Computed values

Crystal  Symmetry  Method  Volume [Å^3/atom]  expt.
Ba9Sc2Si6O24  R-3, #148  DFT-r2SCAN  15.1  -
MgCd2Te2S  Cmc21, #36  r2SCAN+rVV10  30.3  -
Hf3Se2  P63/mmc  DFT-r2SCAN  20.2  -
Ti2WO6  P-31m  DFT-r2SCAN  10.5  -
HgIn6Te4  P-1, #2  r2SCAN+rVV10  30.4  -
ZnAs2  P21/c  DFT-r2SCAN  23.2  volume 23.29 Å³/atom (diffraction)
GaPSe2S2  P222, #16  HSE06+D3  25.6  -
Rb2TiAs2O8  Pnma  DFT-r2SCAN  18.4  -